Computed values

Task: estimate the PBEsol result for rock-salt CaO in Fm-3m (+3.6% biaxial strain in the (001) plane, other dimensions held).
Answer: mean distance to the nearest neighbour 2.388 Å, shortest distance from O to its first shell of neighbours 2.388 Å and longest distance from O to its first shell of neighbours 2.474 Å

Task: estimate the PBEsol result for ZrCu2Al in Fm-3m (on the lattice of ZrPd2Al).
Answer: density of states within about 0.2 eV of the Fermi level 0.345 states/eV per atom and mean Fermi velocity 6.715 10⁵ m/s

Task: estimate the r2SCAN result for TaSiC2 in P3m1.
Answer: phonon-limited resistivity at 300 K 76.5 μΩ cm

Q: What does vdW-DF2 give for AlBNP in R3m, No. 160 (shear strain of +4.5% between the [1-100] and [0001] directions)?
A: The energy relative to the unstrained cell is 6.734 meV/atom and the shear stress is 3.836 GPa.

Measurements on ZnS (phase not stated) find an electron mobility of 180 cm²/(V s) (300 K, high purity) and a hole mobility of 10 cm²/(V s) (300 K, high-purity). Measurements on ZnS (wurtzite, P63mc) find an electron mobility of 165 cm²/(V s) (along c, drift mobility). Measurements on ZnS (α, wurtzite, P63mc) find an electron mobility of 165 cm²/(V s) (in the basal plane).
Q: What does PBEsol on HSE06 bands+SOC give for wurtzite ZnS in P6_3mc, No. 186?
A: The electron mobility at 300 K (mean over directions) is 455.9 cm²/(V s), the electron mobility at 300 K (in the basal plane) is 449.2 cm²/(V s), the electron mobility at 300 K (along c) is 469.5 cm²/(V s), the electron mobility at 300 K (along the stress) is 469.5 cm²/(V s), the electron mobility at 300 K (across the stress, on average) is 449.2 cm²/(V s) and the hole mobility at 300 K (mean over directions) is 40.90 cm²/(V s).

Experimentally, unstrained Be2C (Fm-3m) has a volume of 6.77 Å³/atom (diffraction).
Task: estimate the optB86b-vdW result for antifluorite Be2C (under uniaxial strain of +0.8% in the [111] direction).
Answer: volume 6.8 Å³ per atom

Measurements on ZnTe (P63mc) find a = 4.31, c = 7.09 Å (wurtzite, 298 K). Measurements on ZnTe (cubic, F-43m) find a density of 5.636 g/cm³ (single crystal, 298 K).
Q: What does PBEsol give for wurtzite ZnTe in P6_3mc, No. 186?
A: The lattice constant a is 4.281 Å, the lattice constant c is 7.046 Å, the density is 5.732 g/cm³, the mean distance to the nearest neighbour is 2.627 Å and the shortest distance from Zn to another atom is 2.627 Å.

Task: estimate the r2SCAN result for Nb3CN2 in I4/mmm, No. 139.
Answer: bulk modulus 290 GPa

When CdS (P63mc) is measured, the formation enthalpy is -144 kJ/mol (298 K).
Q: What does MACE-MPA-0+D3(BJ) (machine-learned potential) give for NaCl-type CdS?
A: The formation energy is -0.64 eV per atom.

Experimentally, Al (Fm-3m) has a shear modulus of 25 GPa, a Young's modulus of 70 GPa (thin rod), a C11 of 108 GPa (fcc, single crystal, 298 K), a C12 of 62 GPa (fcc) and a C44 of 28.5 GPa (single crystal, 293 K, ultrasonic).
Task: estimate the PET-OMAD-S (machine-learned potential) result for face-centered cubic Al.
Answer: shear modulus (Hill average) 37.25 GPa, Young's modulus (Hill average) 96.99 GPa, elastic constant C11 122.0 GPa, elastic constant C12 61.32 GPa, elastic constant C44 42.71 GPa and highest zone-centre vibration of the computed cell 310.8 cm⁻¹

Q: What does PBEsol give for Mg3S2 in R32, No. 155 (remark: doubtful: the cell is unstable against strain in DFT)?
A: The elastic constant C11 is 69.75 GPa, the elastic constant C12 is 44.09 GPa, the elastic constant C13 is 20.33 GPa, the elastic constant C33 is 126.5 GPa and the elastic constant C44 is -55.22 GPa.

Q: What does revTPSS give for collapsed tetragonal Fe2CaAs2?
A: The density of states within about 0.4 eV of the Fermi level is 0.626 states/eV per atom.

Q: What does PET-OMAD-S (machine-learned potential) give for BeHg3Te4 in P-43m?
A: The transverse speed of sound in a polycrystal is 1.433 km/s and the elastic Debye temperature is 152.8 K.

In the lab, Rb (Im-3m) shows a plasma energy of 3.65 eV (from optical plasma edge, core polarisation neglected).
Task: estimate the AM05 result for bcc Rb.
Answer: density of states within about 0.2 eV of the Fermi level 0.893 states/eV per atom, mean Fermi velocity 7.430 10⁵ m/s, Drude plasma energy (mean over directions) 3.732 eV and resistivity times mean free path, ρλ (mean over directions) 25.79 10⁻¹⁶ Ω m²

Q: What does PBEsol give for NbHfCN in I4_1md, No. 109 (at the lattice parameters of TiNbCN)?
A: The phonon-limited resistivity at 300 K is 15.5 μΩ cm.

Task: estimate the PBEsol result for PbAs2O6 in P-31m, No. 162 (remark: without LO-TO splitting).
Answer: highest zone-center phonon 713 cm⁻¹

Experiment gives unstrained GaP (F-43m) a hole mass of 0.6 m_e (single value), a shear modulus of 56.5 GPa and a Young's modulus of 142 GPa.
Q: What does PBEsol give for zinc-blende GaP in F-43m, No. 216 ((001) biaxial strain, ε = +2.4%)?
A: The hole mass (harmonic mean over directions) is 0.187 m_e, the shear modulus (Hill average) is 51.43 GPa, the Young's modulus (Hill average) is 125.9 GPa, the energy relative to the unstrained cell is 9.494 meV/atom and the mean in-plane stress, positive in tension is 3.121 GPa.

Task: estimate the PBEsol result for Al2GaNP2 in P3m1, No. 156.
Answer: formation energy -0.47 eV per atom

When unstrained CdTe (F-43m) is measured, the hole mass is 0.72 mₑ (of the heavy hole).
Q: What does PBEsol+D3(BJ) give for zinc-blende CdTe in F-43m (+3% uniaxial strain along [001], other dimensions held)?
A: The hole mass (harmonic mean over directions) is 0.128 m_e.

Task: estimate the PBEsol result for AgAl3 in I4/mmm.
Answer: resistivity from phonons at 300 K (in the basal plane) 6.200 μΩ cm, resistivity from phonons at 300 K (along c) 6.799 μΩ cm, electron-phonon coupling constant λ 0.539 and electrons' mean free path at 300 K 10.96 nm

Experimentally, unstrained SiC (cubic, F-43m) has an electron mass of 0.345 m_e (average mass at X valley).
Task: estimate the LDA result for 3C-SiC in F-43m, No. 216 (under uniaxial strain of -3% in the [001] direction) (remark: doubtful: the result may have an error that comes from the set-up or the analysis).
Answer: electron effective mass 0.30 electron masses

Q: What does PBEsol give for Li2CuSb in F-43m?
A: The volume is 15.3 Å³ per atom.

Experimentally, Nb (Im-3m) at ambient pressure has a volume of 17.98 Å³/atom (diffraction).
Task: estimate the PBEsol result for bcc Nb (pressure: 4 GPa).
Answer: volume 17.1 Å³ per atom

Q: What does PBEsol give for LiRbI2 in P4/mmm, No. 123?
A: The electron effective mass is 0.35 electron masses.